Crystal; Symmetry; Functional; Remark; Calculated band gap [eV]; measured
InAl4N5; #9; HSE06; -; 4.13; Al0.8In0.2N (alloy, P63mc): band gap = 4.44 eV (film, in the basal plane, 300 K, spectroscopic ellipsometry)
NaAsTeO6; #150; HSE06; -; 3.09; -
Zn2Pt2SnO8; #58; HSEsol; -; 2.79; -
NaCl-type dysprosium monoarsenide; -; r2SCAN+rVV10; 4f levels left out; 0.00; -
AuSiAs; #160; HSE06; -; 1.33; -
Os3H; #167; r²SCAN; -; 0.00; -
Sn2Ge; #138; HSE06; -; 0.81; -
W2IrB6; #63; HSE06; -; 0.00; -
ZnWMoN4; #160; HSE06; -; 1.70; -
TiB2O5; #14; HSE06; -; 3.82; -
RuAsP3; #7; HSE06; -; 1.24; -
La7ScMo6O30; #148; r2SCAN+U; -; 2.82; -